Benchmark for Bi2Te3 (R-3m)

Bulk modulus: expt.: 32.5 GPa (alpha, rhombohedral tetradymite) | calculated: GGA-PBEsol 34 GPa; GFN1-xTB (tight binding) 63.2 GPa; PBE+D3(BJ) 38.33 GPa; MACE-MPA-0+D3(BJ) (machine-learned potential) 40 GPa; PET-OMat-S+D3(BJ) (machine-learned potential) 41.3 GPa; DFT-LDA 44.55 GPa; revPBE+D3(BJ) 41.38 GPa; PET-MAD-S 1.6+D3(BJ) (machine-learned potential) 28.24 GPa; SevenNet-l3i5+D3(BJ) (machine-learned potential) 36.01 GPa; r2SCAN+D4 27.71 GPa
C12: expt.: 21.8 GPa (280 K, ultrasound); 21.77 GPa (single crystal, 300 K) | calculated: PET-OMat-S+D3(BJ) (machine-learned potential) 24.52 GPa; GFN1-xTB (tight binding) 38 GPa; DFT-LDA 22.3 GPa; MACE-MPA-0+D3(BJ) (machine-learned potential) 23.73 GPa; revPBE+D3(BJ) 18.94 GPa; SevenNet-l3i5+D3(BJ) (machine-learned potential) 22.36 GPa; r2SCAN+D4 18.36 GPa; PET-MAD-S 1.6+D3(BJ) (machine-learned potential) 16.78 GPa; PBE+D3(BJ) 18.25 GPa
Band gap: expt.: 0.15 eV (tellurobismuthite); 0.17 eV (rhombohedral tetradymite); 0.2 eV (optical gap, infrared transmission and reflection); 0.13 eV (trigonal) | calculated: mBJ 0.53 eV; GGA-PBE 0.26 eV; evGW0 1.21 eV; GGA-PBEsol 0.20 eV; PBE0 1.06 eV; HSE06+D3(BJ) 0.55 eV; r2SCAN+D3(BJ) 0.46 eV; DFT-LDA 0.18 eV; RPBE+D3 0.36 eV; PBE+D4 0.25 eV; LDA+SOC 0.16 eV; HSE 0.56 eV; GW (G0W0 from PBE) 0.48 eV; GW (G0W0 from PBEsol) 0.46 eV